First-principles data

compound; space group; method; volume [Å³ per atom]; observed
NaLiBi2O6; R32; AM05; 13.4; -
Cd3STe2; P31m; PBE+D3(BJ); 31.4; -
bismuth telluroiodide; P63mc; PBE+D3(BJ); 37.1; -
cubic europium titanate; -; PBEsol; 11.7; volume = 11.91 Å³/atom (diffraction)
SrAlGe; P-6m2; PBEsol; 24.7; -
orthorhombic palladium disulfide; -; PBEsol; 18.8; volume = 18.99 Å³/atom (diffraction)
Tl2BiSbSe4; C2/m; PET-OMat-S (machine-learned potential); 30.0; -
W2MoS3Se3; Cm; SevenNet-0+D3(BJ) (machine-learned potential); 18.7; -